When ZrTi3N4 (R-3m) (-1.5% biaxial strain in the (0001) plane) is calculated with PBE, the electronic DOS in a window of about ±0.2 eV centered on the Fermi energy is 0.398 states/eV per atom, the E$_{strain}$ is 7.315 meV/atom and the avg. in-plane stress (+ = tension) is -7.592 GPa.
When KFe$_{2}$BiAs (potassium iron bismuth arsenide) (I4mm) (+0.75% biaxial strain in the (100) plane) is calculated with r2SCAN, the electronic DOS in a window of about ±0.2 eV centered on the Fermi energy is 0.459 states/eV per atom, the spin polarisation near the Fermi level is -1.98 % and the maximum spin magnetic moment on a single atom is 2.322 μ_B.
When TaNbO$_{5}$ (tantalum niobium oxide) (P2/m) (+1% biaxial strain in the (100) plane) is calculated with PBE0@PBE, the computed energy band gap is 4.4 eV.
When cubic strontium zirconium oxide (Pm$\bar{3}$m) is calculated with r2SCAN, the compression modulus is 167 GPa. Experimentally, SrZrO3 (Pnma) has a bulk modulus of 157 GPa (powder, quoted from McKnight et al. and Knight and Bull).
We ran LDA on caesium auride (CsAu) (Pm$\bar{3}$m) (-1.5% uniaxial strain along [111]) and found that its length of lattice vector a is 4.045 Å, its density ρ is 8.279 g/cm^3, its average nearest-neighbor distance ⟨d$_{NN}$⟩ is 3.460 Å, its shortest Au–neighbor distance in the first coordination shell is 3.460 Å, its longest Au–X distance (X = first-shell neighbor) is 3.517 Å and its mean transverse strain ε$_{trans}$ is 0.326 %. Experiment gives unstrained CsAu (CsCl type, Pm-3m) a = 4.263 Å and a density of 7.065 g/cm³.
We ran PBE on double perovskite WCoBa2O6 (+1.5% biaxial strain in the (001) plane, other dimensions held) and found that its total magnetic moment per atom is 0.3 μB per atom. In experiments on unstrained WCoBa2O6 (Fm-3m), the saturation moment per atom is 0.21 μB (in a saturating field, 1.6 K, pulsed-field magnetization).
When Nb$_{2}$HfN$_{3}$ (niobium hafnium nitride) (Immm) (at 3 GPa) is calculated with PET-OMat-S (machine-learned potential), the average volume per atom is 11 Å³/atom.
When Mg$_{2}$Cd$_{3}$HgTe$_{6}$ (magnesium cadmium mercury telluride) (Cm) (+3% biaxial strain in the (100) plane) is calculated with HSE06@PBE, the computed minimum direct energy gap is 1.268 eV.
We ran r2SCAN on GaB$_{2}$N$_{2}$P (P3m1) and found that its compression modulus is 213 GPa.
When Hf$_{3}$ZrC$_{4}$ (hafnium zirconium carbide) (Cmmm) (+3% uniaxial strain along [100]) is calculated with PBEsol, the longest Hf–X distance (X = first-shell neighbor) is 2.338 Å and the mean transverse strain ε$_{trans}$ is -0.606 %.
When L12 MnPt$_{3}$ (at 12 GPa) is calculated with LDA, the electronic DOS in a window of about ±0.2 eV centered on the Fermi energy is 0.896 states/eV per atom, the average band velocity magnitude at E$_{F}$ is 3.837 10⁵ m/s, the spin polarisation near the Fermi level is 42.39 % and the maximum spin magnetic moment on a single atom is 3.356 μ_B. Experiment gives MnPt3 (Pm-3m) at ambient pressure an ordered moment of 3.6 μB (for Mn).
We ran PBEsol on B1 vanadium monocarbide (remark: without LO-TO splitting) and found that its top zone-centre optical mode is 569 cm^-1.
We ran PBE on Pt7Au (Fm-3m) (on the lattice of Pt7Cu) and found that its electronic DOS in a window of about ±0.2 eV centered on the Fermi energy is 1.403 states/eV per atom.
When HfZrSe4 (I-4m2) (+1.5% biaxial strain in the (001) plane) is calculated with PBEsol, the E$_{strain}$ is 7.073 meV/atom and the avg. in-plane stress (+ = tension) is 2.908 GPa.
When Y$_{10}$Ge$_{3}$Si$_{3}$ (P$\bar{6}$2m) (-1.5% uniaxial strain along [0001]) is calculated with PBE, the mean transverse strain ε$_{trans}$ is 0.237 %.
We ran rev-vdW-DF2 on Ge$_{3}$Ga$_{2}$Te$_{6}$ (R3m) (+2% biaxial strain in the (0001) plane) and found that its out-of-plane strain normal to (0001) is -2.214 %.
When AlB$_{5}$P$_{6}$ (Amm2) (at 0.5 GPa) is calculated with PBE+D3(BJ), the length of lattice vector a is 6.727 Å, the unit-cell parameter b is 3.275 Å, the c-axis lattice parameter is 17.48 Å, the density ρ is 2.301 g/cm^3, the average nearest-neighbor distance ⟨d$_{NN}$⟩ is 1.880 Å and the shortest B–neighbor distance in the first coordination shell is 1.785 Å.
When a sheet of MgZnAsCl (+1% biaxial strain in its plane) is calculated with PBEsol+D3(BJ) (remark: doubtful), the electron affinity (EA) is 4.3 eV.
When Cd$_{2}$Co$_{12}$Si$_{7}$ (cadmium cobalt silicide) (P$\bar{6}$) is calculated with PBE, the average volume per atom is 12 Å³/atom.
We ran PBE on skutterudite iron triantimonide (-1.6% uniaxial strain along [111]) and found that its length of lattice vector a is 9.165 Å, its density ρ is 7.268 g/cm^3, its average nearest-neighbor distance ⟨d$_{NN}$⟩ is 2.544 Å, its shortest Sb–neighbor distance in the first coordination shell is 2.541 Å, its longest Sb–X distance (X = first-shell neighbor) is 2.556 Å and its mean transverse strain ε$_{trans}$ is 0.507 %. Measurements on unstrained FeSb3 (skutterudite, Im-3) find a = 9.212 Å.
When lead zirconium oxide (PbZrO$_{3}$) (Amm2) (+1.6% biaxial strain in the (010) plane, other dimensions held) is calculated with LDA, the electron effective mass is 0.34 m0.
We ran PBEsol on Pt$_{5}$Co$_{4}$Pd intermetallic (P4/m) and found that its density ρ is 16.21 g/cm^3, its average nearest-neighbor distance ⟨d$_{NN}$⟩ is 2.550 Å, its length of lattice vector a is 7.091 Å, its c-axis lattice parameter is 2.684 Å and its mean first-shell distance at the Pt site is 2.778 Å.
When SnSiO$_{4}$ (Cmmm) (+5.4% shear strain between [100] and [001]) is calculated with PBE, the E$_{strain}$ is 18.26 meV/atom and the σ$_{shear}$ is 10.60 GPa.
We ran PBE on Cd$_{2}$SSe (P4/mmm) and found that its ΔE$_{f}$ is -0.5 eV/atom.